Simulation summary

calcium tungstate (CaWO4) in I41/a, #88 ((001) plane strained biaxially by -2%) was studied in DFT-PBE (remark: doubtful), where its energy difference ΔE with respect to the unstrained lattice equals 5.874 meV per atom. Within LAK, Heusler TiNi2Ga in Fm-3m, #225 (lattice fixed to that of TiNi2Al) is found to have a total magnetic moment per atom of 0.09 Bohr magnetons per atom. Within LDA (VWN), Bi2 Mn3 Zr3 in R32, #155 (spin-restricted) is found to have a DOS within ~0.4 eV of E_F of 1.198 states/eV per atom. Within optB88-vdW, Re1 Se4 W1 in P-6m2, #187 is found to have a total magnetic moment per atom of 0.09 Bohr magnetons per atom. Within DFT-r2SCAN, hafnium diselenide (HfSe2) in I-42d, #122 (remark: doubtful) is found to have an electron band mass of 1.12 m₀. C4 Ge1 Sn1 V4 in P3m1, #156 was studied in r²SCAN+rVV10 (remark: doubtful), where its DOS within ~0.2 eV of E_F equals 0.387 states/eV per atom. Nb3 S8 Ta1 in R3m, #160 was studied in MACE-MPA-0 (machine-learned potential) (remark: doubtful: it includes the strain energy of another functional's geometry), where its heat of formation equals -1.03 eV per atom. Within MACE-MPA-0+D3(BJ) (machine-learned potential), Au4 K1 La1 O8 in I-4, #82 is found to have a compression modulus of 90 GPa. Within PET-OMAD-S (machine-learned potential), La3 O6 Sc1 in R-3, #148 ((11-20) plane strained biaxially by -1%) is found to have an energy difference ΔE with respect to the unstrained lattice of 1.358 meV per atom and a mean in-plane stress (negative in compression) of -1.381 GPa. Al1 Ga1 N2 in P3m1, #156 (under uniaxial strain of +1% in the [11-20] direction) was studied in DFT-PBEsol, where its length of lattice vector a equals 3.146 Å, its cell parameter along the c axis equals 5.087 Å, its density ρ equals 4.718 g/cm^3, its ⟨d_NN⟩ equals 1.910 Å, its shortest Ga nearest-neighbour distance equals 1.934 Å and its maximum first-shell bond length around gallium equals 1.961 Å. When unstrained BaTiO3 (tetragonal, P4mm) is measured, the smallest direct gap is 3.13 eV (single crystal, 298 K, from k^2 extrapolation, optical absorption edge). rhombohedral BaTiO3 in R3m (+1% biaxial strain in the (0001) plane) was studied in DFT-PBE, where its computed min. direct gap equals 3.121 eV. Na2 Nb1 O6 Ta1 in P4/mmm, #123 was studied in revPBE (remark: doubtful: it includes the strain energy of another functional's geometry), where its heat of formation equals -2.43 eV per atom. Within DFT (LDA), In2PI in P3m1 (at 1.5 GPa) is found to have an average volume per atom of 26.0 A^3/atom. Within MACE-MPA-0 (machine-learned potential), Fe1 Mn2 Ni9 in Cmmm, #65 ((001) plane strained biaxially by +1%) is found to have an average volume per atom of 11.4 A^3/atom. Within PBE+D3(BJ), CdMgBr2I2 in Pmm2 (+2.4% shear strain between [010] and [001]) is found to have a ⟨d_NN⟩ of 2.645 Å, a shortest Cd nearest-neighbour distance of 2.636 Å and a maximum first-shell bond length around cadmium of 2.791 Å. When unstrained CdF2 (Fm-3m) is measured, the electron mass is 0.4 m_e. fluorite cadmium fluoride in Fm-3m, #225 (under uniaxial strain of -1.5% in the [110] direction) was studied in DFT-r2SCAN, where its electron band mass equals 0.39 m₀. Al7 Ni1 Pt2 Ru4 in P4mm, #99 (under 8 GPa pressure) was studied in DFT-PBEsol, where its DOS within ~0.4 eV of E_F equals 0.428 states/eV per atom. Within DFT-PBEsol, C1 Ge3 in P-4m2, #115 (remark: without LO-TO splitting) is found to have a highest optical phonon frequency at Γ of 548 cm-1. Within DFT-PBE, GeSi3 in P-4m2 (+1.2% biaxial strain in the (100) plane) is found to have an average volume per atom of 21.7 A^3/atom. Within DFT (LDA), ilmenite CdTiO3 in R-3 is found to have a lowest zone-center optical phonon frequency (negative if imaginary) of 117.0 cm-1, an average high-frequency dielectric constant of 5.799, an isotropically averaged refractive index n(λ → ∞) of 2.408 and a Δn (n_e − n_o) of -0.162. Li1 Pt2 Ti1 in Fm-3m, #225 was studied in SCAN (remark: doubtful: it includes the strain energy of another functional's geometry), where its heat of formation equals -1.02 eV per atom. Within PBE+rVV10L, Cd2 Pb1 S3 in Cmmm, #65 (lattice fixed to that of BaCd2S3) is found to have a computed electronic band gap of 0.00 eV. Li1 Na1 O1 in P4/nmm, #129 ((001) plane strained biaxially by -1.6%) was studied in WC, where its average volume per atom equals 10.1 A^3/atom. As2 Ga3 P1 in Cmc21, #36 was studied in DFT-PBEsol, where its average volume per atom equals 21.7 A^3/atom. AuBr in P42/ncm (+1.2% biaxial strain in the (001) plane) was studied in DFT-HSE06, where its computed electronic band gap equals 2.28 eV. S7 Se1 Sn4 in P3m1, #156 (+4.5% [0001] uniaxial strain, lateral dimensions fixed) was studied in PBEsol+D3(BJ), where its electron band mass equals 0.38 m₀. Within WC, Hf2ZrNbO8 in Pmm2 (remark: doubtful) is found to have a DOS within ~0.4 eV of E_F of 0.258 states/eV per atom. Bi1 Cu1 F6 K2 in P4/mmm, #123 was studied in PET-MAD-S 1.6 (machine-learned potential), where its lowest zone-center optical phonon frequency (negative if imaginary) equals -76.27 cm-1. Within vdW-DF, Ba2SnTiO6 in P4/mmm (at 8 GPa) is found to have an electron band mass of 0.37 m₀. Within MS2, orthorhombic platinum silicide ((001) plane strained biaxially by -4.5%) is found to have a DOS within ~0.2 eV of E_F of 0.270 states/eV per atom. When TiSe2 (P-3m1) is measured, the volume is 21.80 Å³/atom (diffraction). Within PBE+D3(BJ), 1T-titanium diselenide in P-3m1, #164 is found to have an average volume per atom of 20.5 A^3/atom. Within DFT-PBEsol, In1 Li1 O6 Ti2 in R3, #146 (remark: doubtful) is found to have a harmonic mean of the directional hole effective masses of 1.566 m₀.